First-principles data

filled skutterudite PrFe<sub>4</sub>P<sub>12</sub> | r2SCAN+rVV10 (remark: 4f moments left out) | net magnetic moment: 0.0 μB per atom
BaSO4 (Pnma), on the r2SCAN structure | AFQMC (remark: in a supercell of 24 atoms, carried to the infinite crystal by the RPA) | volume: 14 Å³ per atom [measured: volume 14.45 Å³/atom (diffraction)]
Nb2CAs MAX phase (P63/mmc) | HSEsol | elastic constant C33: 415 GPa | elastic constant C44: 199 GPa | elastic constant C66: 135 GPa
chromium germanium carbide MAX phase | r2SCAN+D4 | lattice constant a: 2.997 Å | lattice constant c: 11.924 Å [measured: a = 2.95, c = 12.08 Å (MAX phase)]
NdB6 (Pm-3m) | r2SCAN+rVV10 | bulk modulus: 184 GPa [measured: bulk modulus 205 GPa (200 K, from elastic constants)]
pyrochlore yttrium dititanate | revPBE+D3 (remark: without LO-TO splitting) | highest zone-center phonon frequency: 772 cm⁻¹
NaCl-type cerium(III) nitride | revTPSS | formation energy: -1.5 eV per atom [measured: formation enthalpy -326.4 kJ/mol, or -1.691 eV/atom (cubic, 298 K)]
caesium manganese bromide (P6<sub>3</sub>/mmc) | r2SCAN+U+rVV10 | isotropic shear modulus: 8.48 GPa | isotropic Young's modulus: 22.1 GPa | isotropic Poisson's ratio: 0.302 | elastic constant C11: 35.0 GPa | elastic constant C12: 11.9 GPa | elastic constant C13: 7.1 GPa